Calculated properties

Q: What does HSE06 hybrid DFT give for TaRuGe (P-6m2)?
A: The formation energy is -0.49 eV/atom.

Task: estimate the rev-vdW-DF2 result for ordered BBr1.5I1.5 (Pm) (P = 8 GPa).
Answer: volume 24.2 Å³/atom

Task: estimate the DFT (PBEsol) result for Sr2Zr3O8 (C2/m).
Answer: formation energy -3.36 eV/atom

Q: What does DFT-LDA give for GeClF3 (Cmc21) (P = 4 GPa)?
A: The theoretical smallest direct gap is 3.855 eV.

Q: What does LAK give for Fe6GaCd (P4/mmm) (on the lattice of Fe6GaIn)?
A: The magnetic moment is 1.97 μB/atom.

Q: What does SevenNet-0 (machine-learned potential) give for Ni2AgIn4 (R-3m) (remark: without LO-TO splitting)?
A: The highest zone-center phonon is 175 cm-1.

Q: What does DFT-LDA give for W3Ir (Pm-3n)?
A: The theoretical band gap is 0.00 eV.
In experiments on W3Ir (phase not stated), the band gap is 0 eV (a metal, no gap).

Task: estimate the HSE06+D3(BJ) result for C6H8F4Hg2N2 (P-1).
Answer: theoretical band gap 3.96 eV

Q: What does DFT-LDA give for As10Te3 (R-3m)?
A: The density of states within about 0.4 eV of the Fermi level is 0.170 states/eV per atom.

Task: estimate the HSE06 hybrid DFT result for SrBiO3 (P21/c) (+1.5% equibiaxial strain in (010)).
Answer: onset of strong absorption (10 per μm) 2.028 eV, reflectance at 589 nm 40.02 %, refractive index at 589 nm 4.130, extinction coefficient at 589 nm 1.108, refractive index at 193 nm 2.325 and extinction coefficient at 193 nm 0.865

Task: estimate the PET-MAD-S 1.6 (machine-learned potential) result for SrZn2Sb2 (P-3m1) (-1.2% uniaxial strain along [1-100]).
Answer: volume 27.0 Å³/atom
Measurements on unstrained SrZn2Sb2 (P-3m1) find a volume of 27.06 Å³/atom (diffraction).

Task: estimate the r2SCAN meta-GGA result for Ag3TaS3Te (R3m).
Answer: electron effective mass 1.23 m_e